Calculated properties

Sr2Se3 (space group I41md) by mBEEF -> volume per atom 29.4 Å³ per atom
InGaAlAs3 (space group P3m1) by r²SCAN -> volume per atom 24.6 Å³ per atom
ScOI (space group C2/m) by r2SCAN+D3(BJ)-ATM -> volume per atom 22.5 Å³ per atom
Cu4SnPbTe6 (space group Cm) by vdW-DF2 -> volume per atom 33.5 Å³ per atom
Si3C (space group P31m) by PET-OMAD-S (machine-learned potential) -> volume per atom 14.6 Å³ per atom
Sc2HfO (space group Cmmm) by HISS -> volume per atom 17.4 Å³ per atom
SnGeSi4 (space group P3m1) by LAK -> volume per atom 23.5 Å³ per atom
PtCu2 (space group C2/m) by r²SCAN -> volume per atom 12.9 Å³ per atom
Cs2RbTlCl4 (space group I4/mmm), +1% uniaxial strain along [001] by r2SCAN0 -> volume per atom 39.1 Å³ per atom
PtZn3 (space group P63/mmc) by HSE12s -> volume per atom 14.4 Å³ per atom
ordered Hg0.25Cd0.5Zn0.25Te (space group I-4) by r²SCAN -> volume per atom 33.5 Å³ per atom
ordered InGaGeTe0.5Se2.5 (space group Amm2) by PBEsol -> volume per atom 23.1 Å³ per atom
ZnPbSn2P3Sb (space group P1) by HSE06 -> volume per atom 27.4 Å³ per atom
TaAu6Al (space group P4/mmm) by TM -> volume per atom 17.0 Å³ per atom
Ni3PdIn4 (space group Im-3m) by r²SCAN -> volume per atom 15.8 Å³ per atom
Cu2GaBSe4 (space group I-4) by PBEsol -> volume per atom 18.9 Å³ per atom
Ba3Sc4O9 (space group R-3), +3% biaxial strain in the (11-20) plane by rigid-ion Morse (force field) -> volume per atom 15.2 Å³ per atom
MgCdTe2 (space group R3m) by PBEsol -> volume per atom 33.8 Å³ per atom
rock-salt BaO (space group Fm-3m), -0.5% biaxial strain in the (110) plane by HSE06 -> volume per atom 21.0 Å³ per atom
Ag2O (space group P42/mnm) by LDA -> volume per atom 14.6 Å³ per atom; vs observed: Ag2O (Pn-3m): volume = 17.50 Å³/atom (diffraction)
ordered Sn0.5Si0.5S0.5Se1.5 (space group Cm) by rev-vdW-DF2 -> volume per atom 23.6 Å³ per atom
BaSr2Cu6Al3 (space group C2/m) by r²SCAN -> volume per atom 21.7 Å³ per atom
Sr2RuAlO6 (space group Fm-3m), +1% biaxial strain in the (001) plane by HSE06 (remark: not the ground state) -> volume per atom 11.5 Å³ per atom
SnGeS3 (space group R-3) by r2SCAN+rVV10 (remark: doubtful: it relaxed to a cell whose proportions differ from the given one's by over 8%) -> volume per atom 23.7 Å³ per atom; vs observed: SnGeS3 (P21/c): volume = 24.47 Å³/atom (diffraction)
Ti3Mo2Rh (space group P4/mmm) by r²SCAN -> volume per atom 15.3 Å³ per atom
BaMgIn3 (space group I-4m2) by vdW-DF-C09 -> volume per atom 28.9 Å³ per atom
RuPt3 (space group Pmmm) by PBEsol -> volume per atom 14.6 Å³ per atom
Sr2CdAu (space group Amm2) by WC -> volume per atom 30.9 Å³ per atom
WRu3Al2 (space group P4/mmm), (100) in-plane biaxial strain of +2% by r²SCAN -> volume per atom 14.1 Å³ per atom
Y3Pt2CuAl3 (space group P-62m) by MACE-MPA-0 (machine-learned potential) -> volume per atom 19.9 Å³ per atom
rock-salt HfC (space group Fm-3m), +1% biaxial strain in the (111) plane by PET-OMAD-S (machine-learned potential) -> volume per atom 12.4 Å³ per atom
Au2ZnSiTe4 (space group I-42m) by r²SCAN -> volume per atom 29.4 Å³ per atom